Compound; Space group; Case; Functional; Remark; Result; observed
γ-tellurium dioxide; P2_12_12_1; bromine at the oxygen position (Br_O) (next to 1 Te), 1 in every 16 substituted; HSE06; doubtful: two programs disagree under PBEsol; theoretical widest gap near the Fermi level 1.587 eV; undoped TeO2 (P41212): optical gap 3.5 eV
epsilon-indium monoselenide; -; -; DSH; -; "theoretical widest gap near the Fermi level 1.516 eV; theoretical gap between filled and empty levels 1.516 eV"; band gap 1.31 eV (4 K, near-band-edge photoluminescence peak)